Calculated properties

LDA gives Sr6ZnGa in Cmmm a cell volume per atom of 36.2 Å^3/atom.
LDA predicts that Cd4MnPd5 in P4/mmm (spins ferromagnetic) has a cell volume per atom of 15.5 Å^3/atom.
In experiments on AsSeU (P4/nmm), the volume is 22.11 Å³/atom (diffraction). HSE06 predicts that AsSeU in P4/nmm, tetragonal has a cell volume per atom of 23.1 Å^3/atom.
EAM (force field) predicts that Co3AlCu2 intermetallic in Amm2, orthorhombic has a cell volume per atom of 12.2 Å^3/atom.